Computed values

SevenNet-0 (machine-learned potential) run on NbO (Pm-3m) finished: volume = 12.9 Å³/atom; vs measured: volume = 12.44 Å³/atom (diffraction)
PET-MAD-S 1.6+D3(BJ) (machine-learned potential) run on NbSe2H (R3m) finished: bulk modulus = 45 GPa
SevenNet-0 (machine-learned potential) run on TiNi2Al (P6_3/mmc) finished: shear modulus (Hill average) = 37.54 GPa, Young's modulus (Hill average) = 104.8 GPa, elastic constant C11 = 242.8 GPa, elastic constant C12 = 142.1 GPa, elastic constant C13 = 130.0 GPa, elastic constant C33 = 219.4 GPa; vs measured: TiNi2Al (phase not stated): Young's modulus = 262.3 GPa (reaction phase in brazed joint, nanoindentation)
DFT (r2SCAN) run on MgYNiCu (F-43m), on the lattice of MgScNiCu finished: mean distance to the nearest neighbour = 2.710 Å, mean distance from the Y site to its 8 nearest neighbours = 2.710 Å